First-principles data

compound; space group; case; method; remark; result; lab value
CeLaTe6; Amm2; -; PBE+D3(BJ); -; "lattice parameter a 4.378 Å; b-axis length 4.366 Å; cell parameter along the c axis 25.53 Å; ρ 7.110 g/cc; average nearest-neighbor distance 3.159 Å; average layer-to-layer distance 12.76 Å"; -
trigonal Al3In3P3Sb2As; P31m; -; MACE-MPA-0+D3(BJ) (machine-learned potential); -; mean atomic volume 25.7 Å³/atom; -
Ta2WMo2; Fmmm; (010) surface, 6.8 Å film; PET-OMAD-S (machine-learned potential); -; γ_surf 2.94 J/m²; -
Ga4CO4; Cmc21; -; GGA-PBE; doubtful: it includes the strain energy of another functional's geometry; ΔHf -1.31 eV/atom; -
tetragonal ZrSiTe; P4/nmm; -; HSE03; -; calculated band gap 0.00 eV; -
(010)-oriented monoclinic ZnCd3Te4 surface; Cm; 11.3-Å-thick slab; GGA-PBEsol; -; "average nearest-neighbor distance 2.688 Å; extent of the slab's atomic coordinates along the surface normal 9.608 Å; separation of the closest pair of atoms 2.561 Å"; -
(0001)-oriented hexagonal diamond Si surface; P6_3/mmc; 6.3-Å-thick slab passivated with hydrogen; HSE06@PBE; -; calculated Eg^dir 2.488 eV; bulk Si (Fd-3m): smallest direct gap = 3.5 eV (single crystal, approximate)
ScTlS2; P63/mmc; Sn substituting for Sc, 12.5% Sn; PBE0; -; "calculated largest Eg near the Fermi energy 0.357 eV; calculated occupied-unoccupied gap 0.000 eV"; undoped ScTlS2 (P63/mmc): band gap = 1.51 eV (optical)
Hf2Zr2C3N; R-3m; -; GGA-PBEsol; -; ΔHf -1.26 eV/atom; -
HfVSe4; C2/m; sheet, 2 layers; rev-vdW-DF2; -; E_vac − EF 5.59 eV; -
face-centered tetragonal In; -; -; r2SCAN+D3(BJ); -; "D(E) averaged from about 0.2 eV below to about 0.2 eV above EF 0.417 states/eV per atom; Fermi-surface average of vF 15.93 10⁵ m/s"; -
(110)-oriented tetragonal CsBrF surface; I4/mmm; 12.1-Å-thick slab; GGA-PBEsol; -; EA 3.04 eV; -
GaSe; -; neutral vacant Ga site in a sheet, periodic cell with 32 atoms; GGA-PBEsol; -; "thickness d from the bottommost to the topmost atom 3.907 Å; mean outward relaxation of the nearest neighbours around the defect -0.366 Å; maximum host-atom displacement 0.849 Å"; -
alpha-Sr2VO4; I4/mmm; (001) surface, 18.8 Å film; MACE-MPA-0 (machine-learned potential); -; γ_surf 0.57 J/m²; -
rhombohedral BiAu5; R32; -; GGA-PBEsol; -; D(E) averaged from about 0.4 eV below to about 0.4 eV above EF 0.303 states/eV per atom; -
α-WP2; -; -; GGA-PBEsol; -; mean atomic volume 14.5 Å³/atom; volume = 14.60 Å³/atom (diffraction)
trigonal SbPbAsO6; P312; -; GGA-PBE; -; mean atomic volume 14.3 Å³/atom; -
trigonal NiCoTiSi6; P3m1; neutral vacant Si site (next to 3 Co, 1 Ni and 6 Si), pure-element reservoirs, 36-atom supercell; r²SCAN; doubtful: it includes the strain energy of another functional's geometry; formation energy E_f 2.21 eV; -
(110)-oriented tetragonal InScN2 surface; P4/mmm; 9.1-Å-thick slab; GGA-PBEsol; -; EA 3.75 eV; -
YSb; -; (001) film, about 9 Å thick; GGA-PBE; -; D(E) averaged from about 0.2 eV below to about 0.2 eV above EF 0.133 states/eV per atom; -
monoclinic GaAlIn4P3As3; Cm; -; TPSS; -; mean atomic volume 25.7 Å³/atom; -
orthorhombic-I HfO2; Pbca; -; GGA-PBEsol; -; "lattice parameter a 5.133 Å; b-axis length 5.249 Å; cell parameter along the c axis 10.06 Å; ρ 10.31 g/cc; average nearest-neighbor distance 2.081 Å; separation of the closest pair of atoms 2.038 Å"; "a = 5.06, b = 10.017, c = 5.228 Å (diffraction, on the paper's own axes); HfO2 (phase not stated): density = 10.108 g/cm³ (X-ray diffraction)"
RuCu2Al6; Cmmm; Pb substituting for Al (next to 2 Cu and 2 Ru), 8.33% Pb; GGA-PBEsol; -; "lattice parameter a 5.824 Å; cell parameter along the c axis 5.876 Å; average of the 4 shortest interatomic distances from the doping site 2.653 Å; ΔV/V (per-atom volumes) 3.549 %"; -
Fe2Mg2Cl2I5Br; -; ultrathin sheet; MACE-MPA-0 (machine-learned potential); -; mixing enthalpy ΔH_mix with respect to MgFeClBr3 and MgFeClI3 in the same 2D structure -4.827 meV per atom; -
(100)-oriented orthorhombic ZnSiN2 surface; -; 10.5-Å-thick slab; GGA-PBE; -; EA 3.32 eV; -
trigonal AlGaP2; P3m1; O atom occupying a P lattice site (next to 3 Al and 1 Ga), sublattice concentration 1/18; GGA-PBEsol; doubtful; "total magnetization of the cell 0.499 Bohr magnetons; max. atomic spin moment ms 0.103 Bohr magnetons"; -
orthorhombic VTaTi2Si4; Pmm2; -; RPBE; -; D(E) averaged from about 0.4 eV below to about 0.4 eV above EF 0.574 states/eV per atom; -
CdHgSSe; R3m; neutral S vacancy, under -3% of biaxial strain in the (0001) plane (on the ordered crystal's own axes), 28-atom cell, from the pure elements; PET-OMat-S (machine-learned potential); -; formation energy E_f 1.02 eV; -
trigonal AlIn2P3; P-3m1; -; GGA-PBEsol; -; D(E) averaged from about 0.4 eV below to about 0.4 eV above EF 0.407 states/eV per atom; -
Mn2P2SeS5; -; ultrathin sheet; GGA-PBE; not the ground state; total magnetic moment per atom 0.95 μB per atom; -
cubic Hf3N4; I-43d; neutral vacant N site, N-rich limit, 28-atom supercell; MACE-MPA-0 (machine-learned potential); -; formation energy E_f 3.92 eV; -
monoclinic SnTiSe4; C2/m; ultrathin sheet, number of layers: 1; r2SCAN+rVV10; doubtful: it includes the strain energy of another functional's geometry; ΔHf -0.74 eV/atom; -